Calculated properties

crystal, symmetry, system, functional, remark, result, expt.
FeCo3Ni2, P-62m, -, DFT (r2SCAN), -, net spin moment 1.6 μB/atom, -
zinc-blende AlAs, F-43m, -, hybrid DFT (HSE06), -, calculated E_g (direct) 2.85 eV; calculated energy gap including spin-orbit interaction 1.99 eV; ρ 3.69 g cm⁻³; energy above the convex hull of competing phases -615 meV per atom, "smallest direct gap 2.95 eV (cubic), band gap 2.16 eV (approximate), density 3.72 g/cm³"
MgCa2SiF2, P6_3/mmc, -, "HSE06, on the structure from r2SCAN", -, ion-clamped dielectric constant from the HSE06 hybrid functional 6.05, -
Pb2ZrO6, Pbcn, -, hybrid DFT (HSE06), -, formation energy -1.7 eV atom⁻¹, -
ordered BeSe0.5S0.5, Pmn2_1, "wavelength: 248, thickness: 2000, diameter: 50, bias: 3, gap: HSE06, bands: semilocal, shift: 0.9", "HSE06, with r2SCAN's spin-orbit correction and a shift set by hand", with an input set by hand, calculated absorber energy bandgap (E_g) in the photodiode 4.32 eV, -
Ta8MoGa2Sn, Cccm, -, DFT-PBEsol, -, V/N 17 Å³ per atom, -
AlV3O6F2, Pmm2, -, hybrid DFT (HSE06), -, calculated bandgap energy 2.1 eV, -
AuGaI4, I-4, -, DFT (r2SCAN), -, calculated E_g (direct) 2.29 eV, -
Pt2Zn2PbO8, Pnnm, -, DFT (r2SCAN), -, formation energy -1.0 eV atom⁻¹, -
KTi6Bi2, P4/mmm, -, DFT (r2SCAN), the magnetic order is undecided, maximum on-site magnetic moment 0.53 Bohr magnetons; J_s 0.06 T; Fermi-level spin polarization magnitude 7 %, -
HfSc2MgDy6S14, Pm, -, r2SCAN+rVV10, 4f moments left out, net spin moment 0.0 μB/atom, -
AlCaON, P3m1, -, DD-r2SCANH, -, calculated bandgap energy 6.0 eV, -
NaLiCu2H4, I-42m, -, hybrid DFT (HSE06), -, calculated E_g (direct) 2.34 eV; ρ 3.37 g cm⁻³; energy above the convex hull of competing phases 87 meV per atom, -
CsCl-type RhSc, -, -, DFT (r2SCAN), -, V/N 17 Å³ per atom, volume 16.45 Å³/atom (diffraction)
HfLi2Cs2O4(021), Cmce, -, DFT (r2SCAN), -, surface energy 0.4 J m⁻², -
TcVN4H4, Pmma, -, "an optimally tuned hybrid (PBE-based, with a spin-orbit correction)", -, "calculated E_g,dir − E_g,fund (OT hybrid functional) 0.33 eV", -
TiPb6O8, P2_1/c, -, DFT (r2SCAN), -, ρ 8.01 g cm⁻³; cohesive energy of the solid 4.58 eV atom⁻¹, -
ThPt2Se4, I4_1/a, -, r2SCAN+rVV10, -, calculated bandgap energy 1.0 eV, -
Pb2Se11, P21212, (501) surface, r2SCAN+rVV10, -, surface energy 0.3 J m⁻², -
Cr3Fe2O12, R-3, -, r2SCAN+U, -, compression modulus 25 GPa, -
ThGd2SrAs4, P2/c, -, r2SCAN+rVV10, -, compression modulus 74 GPa, -
TiReC2, P63/mmc, -, DFT (r2SCAN), -, modulus of rigidity 170 GPa; modulus of elasticity in tension 435 GPa, -
Zr2Si3, Pmmn, -, DFT (r2SCAN), -, net spin moment 0.0 μB/atom, -
Zr3Y2N6, C2/m, -, DFT (r2SCAN), -, formation energy -1.8 eV atom⁻¹, -
CdAsP, I2_12_12_1, "temperature: 600, bands: hse06, carriers: holes, doping: 19", "AMSET without the carriers' screening of phonons (r2SCAN's bands fitted to HSE06's, with spin-orbit coupling)", -, "Seebeck coefficient calculated with AMSET at 600 K and a hole concentration of 10¹⁹ cm⁻³ 415 μV K⁻¹; maximum p-type power factor at 600 K from AMSET 25.5 μW/(cm K²); p-type PF_max (AMSET, best axis, 600 K) 37.1 μW/(cm K²); p-type power factor anisotropy at 600 K (AMSET, best-axis peak over worst-axis value at the same doping) 2.5; peak p-type ZT at 600 K with an assumed lattice thermal conductivity 0.89", -
AgAl3As2Se2, P-4m2, -, "PBEsol, with HSE06's band energies", -, "p-type weighted mobility μ_p(m_d*/m_0)^(3/2) 45 cm2/V·s; in-plane hole mobility (ab plane of a tetragonal, trigonal or hexagonal crystal) 63 cm2/V·s", -
HBO2, Cc, -, DFT (r2SCAN), -, ρ 2.58 g cm⁻³; energy above the convex hull of competing phases 47 meV per atom; cohesive energy of the solid 5.51 eV atom⁻¹, "HBO2 (cubic, P-43n): density 2.486 g/cm³ (298 K)"
Zn5O4S, P63/mmc, -, hybrid DFT (HSE06), -, calculated bandgap energy 0.0 eV, -
ordered Cs0.5Li0.5BeI1.5Br0.5Cl, P1, -, r2SCAN+rVV10, -, net spin moment 0.0 μB/atom, -
Ba3MgTe2S3, P63/m, -, r2SCAN+rVV10, -, calculated bandgap energy 0.4 eV, -
MoSc2B5(131), Cmcm, -, DFT (r2SCAN), -, surface energy 2.6 J m⁻², -
AlCo3O6, R3, temperature: 300, Boltzmann equation in the hybrid HSE06, -, "average lattice thermal conductivity at 300 K (HSE06) 67.7 W m-1 K-1; HSE06-BTE phonon thermal conductivity at 300 K, minimised over all directions 64.45 W m-1 K-1; max-to-min anisotropy ratio of the phonon thermal conductivity at 300 K from HSE06 BTE calculations 1.15; average phonon linewidth-to-frequency ratio at 300 K from the Boltzmann transport equation with HSE06 0.33 %; κ_C/(κ_P + κ_C) at 300 K (phonon BTE, HSE06) 0.21 %", -